First-principles data

We ran PBE+U on NiSnC2O6 (#148) and found that its unit-cell edge length a is 4.912 angstrom and its lattice constant c is 16.78 angstrom.
When Zn2SeTe (#166) is calculated with PBEsol, the unit-cell edge length a is 3.824 angstrom, the lattice constant c is 19.31 angstrom, the ρ_calc is 6.870 g cm⁻³ and the average distance from each atom to its closest neighbor is 2.695 angstrom.
We ran PBE on γ-Li3AsO4 (-1.5% biaxial strain in the (001) plane) and found that its unit-cell edge length a is 10.73 angstrom, its lattice constant b is 6.248 angstrom, its lattice constant c is 5.206 angstrom, its ρ_calc is 3.041 g cm⁻³, its average distance from each atom to its closest neighbor is 1.802 angstrom and its shortest center-to-vertex distance in the As coordination polyhedron is 1.715 angstrom. In experiments on Li3AsO4 (Pnma), a = 10.76 Å (X-ray powder diffraction, on the paper's own axes). In experiments on unstrained Li3AsO4 (orthorhombic, Pnma), the density is 3.07 g/cm³.
When gallium aluminum oxide (Ga3AlO6) (#146) (+1.5% biaxial strain in the (0001) plane) is calculated with PBE, the unit-cell edge length a is 5.076 angstrom, the lattice constant c is 13.38 angstrom, the ρ_calc is 5.543 g cm⁻³, the average distance from each atom to its closest neighbor is 1.944 angstrom, the shortest center-to-vertex distance in the Al coordination polyhedron is 1.915 angstrom and the distance from aluminum to the furthest atom in its first coordination sphere is 1.998 angstrom.